## Ba2CuMgNi2F14 in P-1
hybrid DFT (HSE06) results
calculated minimum vertical gap between the valence and conduction bands: 0.66 eV

## FrAlP2S7 in C2
hybrid DFT (HSE06) results
calculated minimum vertical gap between the valence and conduction bands: 3.73 eV
bandgap calculated with spin–orbit coupling (SOC): 3.68 eV
calculated lowest direct energy gap with spin–orbit effects: 3.72 eV

## C12H10N2NiO4 in C2/c
r²SCAN+rVV10 results
calculated minimum vertical gap between the valence and conduction bands: 2.57 eV

## Li2Mg3PaSe6 in C2/m
DFT (r2SCAN) results
calculated minimum vertical gap between the valence and conduction bands: 1.06 eV
bandgap calculated with spin–orbit coupling (SOC): 0.87 eV

## C16H14S2 in P-1
hybrid DFT (HSE06) results
calculated minimum vertical gap between the valence and conduction bands: 4.23 eV
bandgap calculated with spin–orbit coupling (SOC): 4.23 eV

## LaNCl3 in P-1
hybrid DFT (HSE06) results
calculated minimum vertical gap between the valence and conduction bands: 5.83 eV
bandgap calculated with spin–orbit coupling (SOC): 5.73 eV

## C20H12FeN8Pd in P-1
hybrid DFT (HSE06) results
calculated minimum vertical gap between the valence and conduction bands: 2.88 eV
bandgap calculated with spin–orbit coupling (SOC): 2.87 eV

## Cs4Ni3O6 in P-1
hybrid DFT (HSE06) results
calculated minimum vertical gap between the valence and conduction bands: 2.15 eV

## CsCu(SO4)2 in P-1
hybrid DFT (HSE06) results
calculated minimum vertical gap between the valence and conduction bands: 2.24 eV
bandgap calculated with spin–orbit coupling (SOC): 2.20 eV

## InGaSnF6 in P3m1
hybrid DFT (HSE06) results
calculated minimum vertical gap between the valence and conduction bands: 4.01 eV
bandgap calculated with spin–orbit coupling (SOC): 3.80 eV
calculated lowest direct energy gap with spin–orbit effects: 3.93 eV

## potassium tetrafluoropalladate(II) in C2/m
DFT (r2SCAN) results
calculated minimum vertical gap between the valence and conduction bands: 2.57 eV

## (NO2)RuF6 in Cmmm
hybrid DFT (HSE06) results
calculated minimum vertical gap between the valence and conduction bands: 3.85 eV

## PrGdCl3 in C2/m
hybrid DFT (HSE06) results
remark: 4f levels left out
calculated minimum vertical gap between the valence and conduction bands: 1.26 eV

## Ca2CePuN4 in P2/m
hybrid DFT (HSE06) results
calculated minimum vertical gap between the valence and conduction bands: 1.41 eV

## Cs2LaGaCl6 in Fm-3m
hybrid DFT (HSE06) results
calculated minimum vertical gap between the valence and conduction bands: 4.16 eV
bandgap calculated with spin–orbit coupling (SOC): 4.10 eV

## EuCd2Sb2 in P-3m1
hybrid DFT (HSE06) results
calculated minimum vertical gap between the valence and conduction bands: 0.44 eV
observed: band gap = 0.52 eV (4 K, infrared transmission edge)